Task: estimate the rev-vdW-DF2 result for B2 RuAl (+1% biaxial strain parallel to (111)).
Answer: density of states N(E) averaged over approximately E_F ± 0.2 eV 0.817 states/eV per atom, average Fermi velocity 5.431 10⁵ m/s, energy difference ΔE with respect to the unstrained lattice 3.450 meV atom⁻¹ and avg. in-plane stress (+ = tension) 3.968 GPa

Task: estimate the PBE+D3(BJ) result for Al4TeSe2S in P3m1 (at the lattice parameters of Ga4TeSe2S).
Answer: electron band mass 0.43 m0

Q: What does r2SCAN0 give for Ga2AlAs3 in P-4m2 (+4.5% biaxial strain parallel to (110))?
A: The calculated lowest direct bandgap is 1.940 eV.

Q: What does DFT-PBE give for Ag6AlPb in Pmm2?
A: The calculated band gap is 0.0 eV.

Q: What does DFT (LDA) give for hcp La (-1.6% biaxial strain parallel to (0001)) (remark: doubtful)?
A: The energy difference ΔE with respect to the unstrained lattice is 3.071 meV atom⁻¹.

Q: What does DFT-PBE give for Ag3ClBr2 in P-3m1?
A: The Hill shear modulus is 7.81 GPa, the E_VRH is 21.99 GPa, the single-crystal elastic constant C11 is 50.08 GPa, the single-crystal elastic constant C12 is 34.65 GPa and the single-crystal elastic constant C13 is 34.74 GPa.

Q: What does DFT-PBE give for Li2Pd3SC8 in R-3m (on the lattice of Li2Pd3SO8)?
A: The calculated band gap is 0.0 eV.

Q: What does GW (G₀W₀@PBE) give for B3 ZnO (-1% biaxial strain parallel to (111))?
A: The calculated lowest direct bandgap is 1.702 eV.
In experiments on unstrained ZnO (zinc blende, F-43m), the band gap is 3.27 eV.

Task: estimate the PET-OMat-S (machine-learned potential) result for Mn4SiGe3 in R3.
Answer: Hill shear modulus 85.61 GPa, E_VRH 204.5 GPa, single-crystal elastic constant C11 228.7 GPa, single-crystal elastic constant C12 56.90 GPa, single-crystal elastic constant C13 50.15 GPa and single-crystal elastic constant C33 231.4 GPa

Task: estimate the PET-MAD-S 1.6 (machine-learned potential) result for zinc-blende SiGe in F-43m.
Answer: Hill shear modulus 47.42 GPa, E_VRH 118.3 GPa, single-crystal elastic constant C11 123.9 GPa, single-crystal elastic constant C12 55.10 GPa and single-crystal elastic constant C44 58.81 GPa

Task: estimate the DFT-PBE result for PtRhCo2 in R-3m.
Answer: ρ 13.03 g/cc, average nearest-neighbor distance 2.623 Å, a-axis lattice constant 2.674 Å, cell parameter along the c axis 25.68 Å and average distance from the Pt site to its 12 nearest neighbors 2.672 Å

Q: What does DFT-PBEsol give for KNaGa2Te4 in I422 (+1% uniaxial strain along [110]) (remark: without LO-TO splitting)?
A: The highest optical phonon frequency at Γ is 223 1/cm.

Q: What does DFT-PBE give for Ti4Al2CN in P-3m1 (-1.5% biaxial strain parallel to (0001))?
A: The average volume per atom is 13 Å^3/atom.

Q: What does Stillinger-Weber (force field) give for Cd4ZnSeS4 in Cm (uniaxial strain ∥ [010]: +1.2%)?
A: The average volume per atom is 24 Å^3/atom.

Task: estimate the r2SCAN+D3(BJ)+SOC result for K in Im-3m.
Answer: average volume per atom 74 Å^3/atom
Experiment gives K (Im-3m) a volume of 72.23 Å³/atom (78 K, diffraction).

Task: estimate the PET-OMat-S+D3(BJ) (machine-learned potential) result for Mo2Se3Te in P3m1 (+1.5% biaxial strain in the (0001) plane).
Answer: average volume per atom 21 Å^3/atom